Experimentally, unstrained KH3F4 (R-3c) has a = 7.458, c = 11.818 Å (diffraction). We ran PBE on KH3F4 [R-3c, No. 167] (uniaxial strain ε = +1.5% along [1-100]) and found that its unit-cell edge length a is 7.518 Å, its lattice parameter c is 12.82 Å, its density ρ is 1.893 g cm⁻³, its mean NN distance is 1.268 Å, its minimum first-shell distance around K is 2.737 Å and its longest K–neighbour distance in the first coordination sphere is 2.762 Å.
When BeZn3O4 [Cm, No. 8] is calculated with PBE, the ΔEf is -1.68 eV atom⁻¹.
We ran WC on Ca2AlAsO6 [Fm-3m, No. 225] (external pressure of 6 GPa) and found that its theoretical minimum direct band gap is 2.460 eV.
We ran PET-OMat-S (machine-learned potential) on TaZrC [P3m1, No. 156] and found that its softest optical mode frequency at q = 0 (negative if unstable) is 24.87 cm-1.
When Ga3B3N5P [P3m1, No. 156] (using the Ga3B3N5As cell parameters) is calculated with rev-vdW-DF2, the mean NN distance is 1.754 Å and the avg. NN distance at the P site (3 neighbors) is 1.754 Å.
We ran PET-MAD-S 1.6 (machine-learned potential) on Li6MoO6 [R-3, No. 148] and found that its C44 is 69.22 GPa, its Poisson's ratio (Voigt–Reuss–Hill average) is 0.269, its longitudinal sound velocity vl (polycrystalline) is 7.261 km s⁻¹, its isotropic aggregate VS is 4.079 km s⁻¹ and its Debye temperature ΘD from the average sound velocity is 634.0 K.
When CoCr2VO6 [C2, No. 5] is calculated with PBE+U, the atomic volume is 10.4 Å³/atom.
When paraelectric LiNbO3 (external pressure of 16 GPa) is calculated with PBE (remark: doubtful), the hole effective mass (harmonic mean over directions) is 0.789 mₑ.
We ran PBE0@PBE on Li8HfO6 [R-3, No. 148] (biaxial ε∥ = +2.4%, (11-20) plane) and found that its theoretical band gap Eg is 7.83 eV.
When TiZr2Al [R-3m, No. 166] is calculated with PBE, the atomic volume is 19.9 Å³/atom.
Experiment gives Cd0.5Zn0.5S0.5Se0.5 (wurtzite, P63mc) a band gap of 2.43 eV (film, 300 K, optical transmission). We ran PBE on ordered Cd0.5Zn0.5S0.5Se0.5 [Amm2, No. 38] (using the PbZnSSe cell parameters) and found that its theoretical band gap Eg is 0.00 eV.
When LiPt [Pm-3m, No. 221] is calculated with r2SCAN, the density of electronic states g(E) within roughly 0.2 eV on either side of the Fermi level is 0.334 states/eV per atom.
When As2GaN3 [Pm, No. 6] is calculated with PET-MAD-S 1.6 (machine-learned potential), the bulk modulus is 48 GPa.
When HfMoTi2O8 [Cmmm] is calculated with PBEsol, the ΔEf is -2.86 eV atom⁻¹.
We ran PBEsol on VGeSi [Fdd2, No. 43] (uniaxial strain ε = +1.5% along [100]) and found that its density of electronic states g(E) within roughly 0.2 eV on either side of the Fermi level is 0.665 states/eV per atom, its strain energy is 2.747 meV/atom and its σ (uniaxial, tension positive) is 4.198 GPa.
We ran r2SCAN on an atomically thin sheet of HfMoZr2Te8 and found that its spin polarization ratio near the Fermi energy is 38.62 % and its highest spin magnetic moment among all atomic sites is 2.107 μB.
We ran r2SCAN on Sr2IrO2S2 [I4/mmm, No. 139] and found that its magnetic moment per atom is 0.14 μ_B/atom.
Measurements on Al2O3 (phase not stated) find a bulk modulus of 250 GPa. When Al2O3 [R3m, No. 160] is calculated with rigid-ion Morse (force field), the bulk modulus is 246 GPa.
We ran r2SCAN on KTaS3 [R3m, No. 160] (external pressure of 4 GPa) and found that its theoretical band gap Eg is 0.45 eV.
When TeBr2 [P42/mnm, No. 136] (using the TeI2 cell parameters) is calculated with rev-vdW-DF2, the C11 is 1.78 GPa, the C12 is 1.84 GPa, the C13 is 0.24 GPa, the C33 is 22.71 GPa and the C44 is -0.09 GPa.
When rhombohedral Bi [R-3m, No. 166] is calculated with LDA (remark: doubtful), the density of electronic states g(E) within roughly 0.4 eV on either side of the Fermi level is 0.168 states/eV per atom.
When RbSnBr2I [P4/mmm, No. 123] is calculated with PBE+SOC (remark: without LO-TO splitting), the highest phonon wavenumber at q = 0 (without LO–TO splitting) is 53 cm-1.
As measured, RuGe (B20 cubic, P213) has a band gap of 0.15 eV (ceramic, electrical resistivity). When RuGe [P63/mmc] (started as wurtzite) is calculated with r2SCAN, the theoretical band gap Eg is 0.00 eV.
We ran PBE on Au2Ag3Pd3In2 [Pm, No. 6] (Pm chemical order, 42% hetero-pairs) and found that its density of electronic states g(E) within roughly 0.2 eV on either side of the Fermi level is 0.304 states/eV per atom.
We ran RPBE on ordered GaP0.75Sb0.25 [Amm2, No. 38] (uniaxial strain ε = +1.5% along [100]) and found that its strain energy is 1.667 meV/atom and its σ (uniaxial, tension positive) is 1.474 GPa.
Measurements on InAs (F-43m) find a Poisson's ratio of 0.282 (isotropic average of measured elastic constants), a longitudinal speed of sound of 4.28 km/s and a transverse speed of sound of 2.35 km/s. Measurements on InAs (sphalerite, F-43m) find a Vickers hardness of 3.3 GPa and a Debye temperature of 249 K. When wurtzite InAs is calculated with GFN1-xTB (tight binding), the C44 is 11.42 GPa, the Poisson's ratio (Voigt–Reuss–Hill average) is 0.372, the empirically predicted hardness HV is 2.233 GPa, the longitudinal sound velocity vl (polycrystalline) is 3.601 km s⁻¹, the isotropic aggregate VS is 1.624 km s⁻¹ and the Debye temperature ΘD from the average sound velocity is 179.4 K.
When Cs2PbSnI6 [P4/m, No. 83] is calculated with PET-OMat-S (machine-learned potential), the ΔEf is -1.12 eV atom⁻¹.
When Hf3CrN4 [Pm-3m, No. 221] is calculated with r2SCAN, the magnetic moment per atom is 0.45 μ_B/atom.
When AgCuMn2As2 [Pm] (-0.75% uniaxial strain along [100]) is calculated with LDA, the density of electronic states g(E) within roughly 0.4 eV on either side of the Fermi level is 0.437 states/eV per atom and the highest spin magnetic moment among all atomic sites is 3.740 μB.
We ran LAK on cubic perovskite PbTiO3 and found that its theoretical band gap Eg is 2.20 eV.
We ran PBE on monoclinic Na3ScF6 and found that its theoretical minimum direct band gap is 7.196 eV.
We ran PW91 on SbNbBi2I2 [P-6m2, No. 187] and found that its density of electronic states g(E) within roughly 0.2 eV on either side of the Fermi level is 0.721 states/eV per atom.